Computed values

Within HSE03, Cu1 Li1 O4 P1 (P-1, No. 2) (remark: doubtful) is found to have a theoretical largest energy gap near the Fermi level of 2.678 eV.

Within HSEsol, Cu4 Ga3 In1 O8 (C2/m, No. 12) is found to have a theoretical largest energy gap near the Fermi level of 2.263 eV and a theoretical gap between the highest occupied and lowest unoccupied levels of 2.263 eV.

Within PBE0@PBE, Ge1 O8 Sn3 (Cmmm, No. 65) is found to have a theoretical largest energy gap near the Fermi level of 3.420 eV and a theoretical gap between the highest occupied and lowest unoccupied levels of 3.420 eV.

Mo1 Se2 Te2 W1 (P3m1, No. 156) was studied in r2SCAN+rVV10, where its theoretical largest energy gap near the Fermi level equals 0.629 eV and its theoretical gap between the highest occupied and lowest unoccupied levels equals 0.629 eV.

Within HSE06@PBE, Ga1 In3 Se3 Te1 (P3m1, No. 156) is found to have a theoretical largest energy gap near the Fermi level of 0.938 eV and a theoretical gap between the highest occupied and lowest unoccupied levels of 0.938 eV.

Within WC, S1 Se1 Sn1 (P63mc, No. 186) (at a (0001) biaxial strain of +1.6%, indices referred to the ordered structure's axes) is found to have a theoretical largest energy gap near the Fermi level of 0.317 eV and a theoretical gap between the highest occupied and lowest unoccupied levels of 0.317 eV. In the lab, S1 Se1 Sn1 (alloy, P-3m1) shows a band gap of 1.59 eV (nanostructure, diffuse reflectance).

A neutral arsenic vacancy (site 1 of 4) in Al1 As4 Ga4 P1 (P1, No. 1) (30-atom supercell) was studied in GGA-PBE (remark: doubtful: the moment doesn't fit the electron count, so bands are partly filled on this k-mesh), where its theoretical largest energy gap near the Fermi level equals 0.247 eV and its theoretical gap between the highest occupied and lowest unoccupied levels equals 0.000 eV.

Yttrium replacing hafnium in β-HfNI (1 in every 8 substituted) was studied in r2SCAN+D3(BJ), where its theoretical largest energy gap near the Fermi level equals 1.389 eV and its theoretical gap between the highest occupied and lowest unoccupied levels equals 0.000 eV.